Within LAK, PdH [Fm-3m] is found to have a ΔE<sub>f</sub> of -0.04 eV atom⁻¹.

eitelite Na<sub>2</sub>MgC<sub>2</sub>O<sub>6</sub> was studied in vdW-DF2, where its cell volume per atom equals 10.9 Å3/atom. As measured, it has a volume of 10.52 Å³/atom (diffraction).